Computed values

Formula; Space group; Case; Theory; Remark; Result; experiment
Si-substituted HfO2 with the tetragonal P42/nmc structure and an Si cation fraction of 6.25%; -; stress-free, one quasi-random Hf30Si2O64 cell; HSE06 on r²SCAN+rVV10 geometries; "not checked against measurements; the tetragonal cell is distorted, and is tetragonal only on average"; calculated E_gap (counting any defect levels) 6.24 eV; -
rutile TiO2 with 2 Ti replaced by Y and 1 oxygen vacancy in a supercell of 8 formula units; -; lowest arrangement found, (110) film at -2% biaxial strain, space group P1; HSE06 on r²SCAN+rVV10 geometries; "not checked against measurements; for one orientation of the dopants"; calculated E_gap 4.35 eV; -
wurtzite GaN alloyed with Sc at 8.33% of the cation sites; -; (0001) film at -2% biaxial strain, one quasi-random Ga44Sc4N48 cell; r²SCAN+rVV10; the same calculation in HSE06 missed its lab check; calculated E_gap (counting any defect levels) 2.65 eV; -
SrGeO3; Pm-3m; -; G0W0@PBEsol on r²SCAN+rVV10 geometries; "not checked against measurements; its symmetry isn't settled"; calculated E_gap 2.37 eV; band gap 2.8 eV (cubic perovskite)